{"formula": "MgCdZn2S3Te", "sg": "Pmm2", "case": "3:3 superlattice", "xc": "DFT-PBE", "atomic volume [Å³/atom]": 24.5}
{"formula": "Mg2CdZnSe2S2", "sg": "C2/m", "case": "2:2 superlattice", "xc": "MACE-MPA-0+D3(BJ) (machine-learned potential)", "atomic volume [Å³/atom]": 19.0}
{"formula": "antifluorite sodium selenide", "sg": "Fm-3m", "xc": "PBEsol+D3(BJ)", "atomic volume [Å³/atom]": 24.5, "lab value": "volume = 26.31 Å³/atom (diffraction)"}
{"formula": "ScBN2", "sg": "P3m1", "xc": "DFT-PBEsol", "atomic volume [Å³/atom]": 10.0}